Calculated properties

r2SCAN+rVV10 gives BSe (P63mc) an electronic DOS in a window of about ±0.2 eV centered on the Fermi energy of 0.335 states/eV per atom, a mean Fermi speed of 6.789 10⁵ m/s and an E − E(R-3m) of 942.0 meV atom⁻¹.
r2SCAN+rVV10 predicts that NiIr2La2 (Immm, No. 71) (+3% biaxial strain in the (001) plane) has an electronic DOS in a window of about ±0.2 eV centered on the Fermi energy of 0.470 states/eV per atom, an energy difference ΔE with respect to the unstrained lattice of 24.87 meV atom⁻¹ and an average in-plane normal stress (+ tensile, − compressive) of 6.143 GPa.
LDA predicts that MnCu4In (F-43m) (+3% uniaxial strain along [110]) has an electronic DOS in a window of about ±0.2 eV centered on the Fermi energy of 0.311 states/eV per atom, a spin polarisation of the electronic states near the Fermi level of 33.95 % and a highest spin moment of any atom of 3.712 μ_B. When unstrained MnCu4In (P63mc) is measured, the ordered moment is 4.5 μB (for Mn, at 22 K, by neutron diffraction).
HSE06 predicts that HfNbCN (P-6m2) has an electronic DOS in a window of about ±0.2 eV centered on the Fermi energy of 0.132 states/eV per atom.
optB86b-vdW gives InBaN (P4/nmm, No. 129) an electronic DOS in a window of about ±0.2 eV centered on the Fermi energy of 0.279 states/eV per atom.
LAK predicts that Pb2CGe (P63mc, No. 186) has an electronic DOS in a window of about ±0.2 eV centered on the Fermi energy of 0.303 states/eV per atom.
r2SCAN predicts that PtAg2SrGe (I4mm, No. 107) has an electronic DOS in a window of about ±0.2 eV centered on the Fermi energy of 0.458 states/eV per atom, a Drude plasma energy ħω_p averaged over directions of 4.961 eV, a Drude ħω_p (ab-plane component) of 4.458 eV, an unscreened plasma frequency along c of 5.838 eV, an orientation-averaged ρλ product of 13.45 10⁻¹⁶ Ω m² and a (ρλ)_ab of 16.38 10⁻¹⁶ Ω m².
PBEsol predicts that MoS3 (Imma) has an electronic DOS in a window of about ±0.2 eV centered on the Fermi energy of 0.675 states/eV per atom.
TM predicts that Cu3BaB2 (P6/mmm, No. 191) has an electronic DOS in a window of about ±0.2 eV centered on the Fermi energy of 0.393 states/eV per atom.
HSE06 gives NbLu3N4 (Cmmm, No. 65) (on the lattice of Sc3NbN4) an electronic DOS in a window of about ±0.2 eV centered on the Fermi energy of 0.165 states/eV per atom.
PBEsol gives AlGa2ZnBa (I-4m2, No. 119) (-1% uniaxial strain along [001]) an electronic DOS in a window of about ±0.2 eV centered on the Fermi energy of 0.341 states/eV per atom, an energy difference ΔE with respect to the unstrained lattice of 0.515 meV atom⁻¹ and an applied uniaxial stress (σ > 0 for tension) of -0.741 GPa.
SCAN predicts that Al2GaZr (I4/mmm, No. 139) (at 5 GPa) has an electronic DOS in a window of about ±0.2 eV centered on the Fermi energy of 0.290 states/eV per atom and a mean Fermi speed of 7.117 10⁵ m/s.